## rhombohedral ordered ScSe₀.₅S₀.₅ in R3m, No. 160
PBEsol results
atomic volume: 18 Å^3/atom

## rhombohedral SrCaRh₃Zn in R3m, No. 160
LDA results
atomic volume: 17 Å^3/atom

## gamma-copper(I) bromide
SOGGA results
atomic volume: 22 Å^3/atom
experiment: volume 23.03 Å³/atom (diffraction)

## tetragonal SrYSi₄ in I-4m2, No. 119
optB88-vdW results
atomic volume: 21 Å^3/atom

## Tl2MgGeS4 in I-42m
SCAN+rVV10 results
atomic volume: 24 Å^3/atom

## monoclinic BaSiS₃ in C2/m, No. 12
MACE-MPA-0 (machine-learned potential) results
atomic volume: 27 Å^3/atom

## tetragonal Ba₂AlO₃Br in P4/nmm, No. 129
MACE-MPA-0+D3(BJ) (machine-learned potential) results
atomic volume: 18 Å^3/atom

## tetragonal InAl₂NAs₂ in I-4m2, No. 119
r2SCAN results
atomic volume: 19 Å^3/atom

## orthorhombic Nb₃MoRu₂ in Cmmm, No. 65, -1.5% equibiaxial strain in (001)
PBEsol results
atomic volume: 15 Å^3/atom

## rhombohedral CaHfN₂ in R-3m, No. 166
HSE06 results
atomic volume: 13 Å^3/atom

## Ba2Fe2OSe2F2 in I4/mmm
HSE06 results
atomic volume: 19 Å^3/atom
experiment: volume 19.08 Å³/atom (293 K, diffraction)

## monoclinic CuCdAlSe₃ in Cm, No. 8
r2SCAN+D3(BJ)-ATM results
atomic volume: 24 Å^3/atom

## monoclinic ordered LiTlS₀.₅TeSe₀.₅ in C2, No. 5
r2SCAN results
atomic volume: 30 Å^3/atom

## tetragonal ordered Sn₀.₁₂₅Si₀.₈₇₅ in P-4m2, No. 115
PBEsol results
atomic volume: 22 Å^3/atom

## CaF2-type nickel disilicide
PET-OMAD-S (machine-learned potential) results
atomic volume: 13 Å^3/atom
experiment: volume 13.17 Å³/atom (diffraction)

## ZrNbWPd in Immm
HSEsol results
atomic volume: 17 Å^3/atom

## orthorhombic CaCdZn₃Se₅ in Imm2, No. 44
r2SCAN+rVV10 results
atomic volume: 26 Å^3/atom

## cubic Ta₂WRu in F-43m, No. 216
HSE06 results
atomic volume: 16 Å^3/atom

## Ba2CoAuN in P4/mmm, at 4.5 GPa
PET-OMat-S (machine-learned potential) results
atomic volume: 23 Å^3/atom

## monoclinic NiAl₅ in C2/m, No. 12
r2SCAN+rVV10 results
atomic volume: 14 Å^3/atom

## tetragonal Ti₂Ag in I4/mmm, No. 139
EAM (force field) results
atomic volume: 18 Å^3/atom

## rhombohedral sodium yttrium sulfide in R-3m, No. 166
PBEsol results
atomic volume: 22 Å^3/atom
experiment: volume 22.49 Å³/atom (302 K, diffraction)

## orthorhombic Y₃GaSe₂ in Immm, No. 71, -2% equibiaxial strain in (001)
PBEsol results
atomic volume: 23 Å^3/atom

## tetragonal Sc₂Ga in I4/mmm, No. 139
MACE-MPA-0 (machine-learned potential) results
atomic volume: 21 Å^3/atom